Simulation summary

ordered Cd$_{0.2}$Zn$_{0.8}$S$_{0.2}$Se$_{0.8}$ (Imm2, #44) by PET-OMAD-S+D3(BJ) (machine-learned potential) -> mean atomic volume 22.1 Å³ per atom
Bi2InSbS2Te4, Mg substituting for Bi (site 2 of 2) in a sheet, 1 in 4 by DFT (r2SCAN) -> ΔE$_{sub}$ -0.74 eV
Mg$_2$ZnO$_3$ (P2$_1$/m, #11), neutral $\mathrm{V_{O}}$ (next to 4 Mg and 2 Zn), 24-site supercell, all Δμ = 0 relative to the elemental phases by PBE+D3(BJ) (remark: doubtful: it includes the strain energy of another functional's geometry) -> E$_f$ 5.63 eV
(11$\bar{2}$0) YAlO$_3$ surface (R$\bar{3}$c, #167), 7.9 Å thick film by DFT (LDA) -> electron affinity (EA) 2.91 eV
MgSb2O6 (P42/mnm) by DFT (r2SCAN) -> length of lattice vector a 4.664 Å, c-axis lattice parameter 9.261 Å, ρ$_{calc}$ 5.998 g/cm³, average nearest-neighbor distance 1.991 Å, minimum distance between any two atoms 1.981 Å [experimental value: a = 4.653, c = 9.238 Å (bystromite (tetragonal), 300 K, powder XRD full-profile refinement), density 5.7 g/cm³ (bystromite, natural mineral)]
HfTaTe$_4$ (P2/m, #10) by r2SCAN+D3(BJ) -> DOS within ~0.4 eV of E$_F$ 0.448 states/eV per atom
Li$_2$AsPSe$_4$ (P1, #1) by DFT-PBE -> ΔH$_f$ -0.54 eV atom⁻¹
Ni$_2$Au$_2$In$_3$Sn$_3$ (P3m1, #156), $\mathrm{Ga_{Sn}}$ (site 3 of 3), x_Ga = 16.7% by DFT-PBEsol (remark: doubtful) -> c-axis lattice parameter 13.00 Å